First-principles data

Crystal, Symmetry, System, Method, Remark, Result, measured
bismuthinite (bismuth sulfide), -, (100) slab, band alignment in G0W0 (on r2SCAN's bands), -, "E_vac − E_VBM (G0W0, lowest-energy surface) 6.35 eV; EA (G0W0) 4.38 eV", -
monoclinic VTe2, C2/m, -, r2SCAN+rVV10, -, crystallographic density D_x 6.53 g/cc; energy above the lowest-energy combination of other phases 93 meV per atom; cohesive energy per atom 3.77 eV/atom; density of states at the Fermi level 0.53 per eV per atom, -
NaMoO2(AsO4), Pna21, -, DFT-r2SCAN, -, crystallographic density D_x 4.29 g/cc; energy above the lowest-energy combination of other phases 48 meV per atom; cohesive energy per atom 4.75 eV/atom, -
ScWO4, P2/c, -, r2SCAN+U+rVV10, -, V/N 11.3 Å³ per atom, -
monoclinic lanthanum arsenate (LaAsO4), #14, -, r2SCAN+rVV10, -, magnetic moment 0.00 μB per atom, -
Ti30V6C36O, Cm, no spin, DFT-r2SCAN, -, formation enthalpy -0.91 eV/atom, -
triclinic RuZr3Ba2F20, #1, -, DFT-HSE06, -, computed energy band gap 2.64 eV, -
SiP2O7, P63/m, -, DFT-r2SCAN, -, V/N 11.6 Å³ per atom, SiP2O7 (P21/c): volume 10.88 Å³/atom (diffraction)
monoclinic ZrHf3O(001), #8, -, DFT-r2SCAN, -, surface energy σ 1.83 J/m^2, -
ZrO2, Pca21, -, DFT-r2SCAN, -, formation enthalpy -3.74 eV/atom, "ZrO2 (monoclinic, P21/c): formation enthalpy -1094.8 kJ/mol (298 K)"
L12 Fe3Ni, Pm-3m, -, DFT-r2SCAN, -, formation enthalpy 0.02 eV/atom, -
NiAs2O4, P42/mbc, -, "r2SCAN+U, for its lowest face", -, γ_s 0.36 J/m^2; ionisation potential (IP) of the facet 6.25 eV, -
trigonal Ga3Sr3Ge2SbO14, #150, -, "r2SCAN+U ΔSCF, scaled to measurement", -, predicted lowest Ce³⁺ 4f → 5d excitation energy 3.59 eV, -
2H-niobium disulfide(0001), -, -, DFT-r2SCAN, -, surface energy σ 0.05 J/m^2, -
triclinic MnCa16Si7O32, #1, -, DFT-r2SCAN, -, crystallographic density D_x 3.37 g/cc; energy above the lowest-energy combination of other phases 37 meV per atom; cohesive energy per atom 6.09 eV/atom, -
monoclinic lithium oxalate (Li2C2O4), #14, -, DFT-r2SCAN, -, V/N 9.3 Å³ per atom, -
CdZn(CO3)2, R-3, -, DFT-HSE06, -, computed energy band gap 5.30 eV, -
orthorhombic IrSnSe, #61, -, optB86b-vdW, -, magnetic moment 0.00 μB per atom, -
Pr2MnN3, Immm, -, r2SCAN+rVV10, -, bulk modulus K 161 GPa, -
stannite copper cadmium tin sulfide(001), #121, -, the study of adsorption in HSE06 (starting from r2SCAN's structures), -, adsorption energy E_ads of H at the HSE06 level 1.00 eV; adsorption energy E_ads of S at the HSE06 level 1.34 eV; E_ads(H) − E_ads(S) (HSE06) -0.34 eV, -
cubic RhMgSb, #216, -, DFT-r2SCAN, -, magnetic moment 0.00 μB per atom, -
orthorhombic ZnPtBa(210), #62, -, DFT-r2SCAN, perhaps lowered by a distortion, surface energy σ 0.56 J/m^2, -
InAsTe3, P21/m, -, r2SCANh, -, formation enthalpy -0.20 eV/atom, -
Ti5VC3, C2/m, (13-3) surface, DFT-r2SCAN, -, electron work function 3.99 eV, -